{"formula": "3C-silicon carbide", "xc": "PBE", "orientationally averaged effective hole mass (harmonic average) [m_0]": 0.500, "experiment": "hole mass 0.45 m_e (3C)"}
{"formula": "Mg2HgO3", "sg": "#71", "xc": "mBJ", "orientationally averaged effective hole mass (harmonic average) [m_0]": 1.387}
{"formula": "Ba2ZrSnO6", "sg": "P4/mmm", "case": "on the lattice of Pb2ZrSnO6", "xc": "mBJ", "orientationally averaged effective hole mass (harmonic average) [m_0]": 1.775}
{"formula": "galena (lead(II) sulfide)", "xc": "r2SCAN", "orientationally averaged effective hole mass (harmonic average) [m_0]": 0.150, "melting temperature [K]": 1328, "experiment": "hole mass 0.1 m_e, melting point 1110 °C, or 1383 K"}
{"formula": "CdZnSi2S6", "sg": "#146", "case": "+3.38% shear deformation between [11-20] and [1-100]", "xc": "PBEsol", "orientationally averaged effective hole mass (harmonic average) [m_0]": 0.610, "strain energy per atom [meV per atom]": 3.086, "shear component of the stress tensor [GPa]": 1.593}
{"formula": "CdZnGa4O8", "sg": "#12", "case": "+1% biaxial strain in (001), no Poisson relaxation", "xc": "PBE", "remark": "doubtful", "orientationally averaged effective hole mass (harmonic average) [m_0]": 1.706}
{"formula": "alpha-beryllium chloride", "sg": "#72", "case": "biaxially strained by -1% in the (100) plane", "xc": "GLLB-SC", "orientationally averaged effective hole mass (harmonic average) [m_0]": 3.147}
{"formula": "InGaScAlO6", "sg": "R3", "case": "-1.5% uniaxial strain along [0001]", "xc": "PBE", "remark": "doubtful", "orientationally averaged effective hole mass (harmonic average) [m_0]": 2.157}
{"formula": "aluminium niobate", "sg": "#113", "xc": "PBEsol", "remark": "doubtful", "orientationally averaged effective hole mass (harmonic average) [m_0]": 3.146}
{"formula": "Li2RhAlO4", "sg": "#164", "xc": "PBEsol", "remark": "doubtful", "orientationally averaged effective hole mass (harmonic average) [m_0]": 5.567}
{"formula": "delafossite cuprous aluminate", "sg": "#166", "xc": "LDA", "remark": "doubtful", "orientationally averaged effective hole mass (harmonic average) [m_0]": 2.012, "experiment": "hole mass 0.6 m_e (delafossite 3R, single crystal, in the basal plane, 300 K, ARPES)"}
{"formula": "silicon dioxide", "sg": "#15", "xc": "PBEsol+D3(BJ)", "remark": "doubtful", "orientationally averaged effective hole mass (harmonic average) [m_0]": 2.369}
{"formula": "ordered Ga0.25Al0.75N", "sg": "#6", "case": "biaxially strained by +2% in the (010) plane", "xc": "PBE+D4", "orientationally averaged effective hole mass (harmonic average) [m_0]": 0.666}
{"formula": "Rb2AgSbBr6", "sg": "#225", "xc": "r2SCAN", "orientationally averaged effective hole mass (harmonic average) [m_0]": 0.339}
{"formula": "ordered Hf0.25Ti0.75O2", "sg": "#12", "xc": "r2SCAN", "orientationally averaged effective hole mass (harmonic average) [m_0]": 2.327}
{"formula": "ordered Ge0.25Si0.75O2", "sg": "#115", "xc": "PBEsol", "remark": "doubtful", "orientationally averaged effective hole mass (harmonic average) [m_0]": 1.897}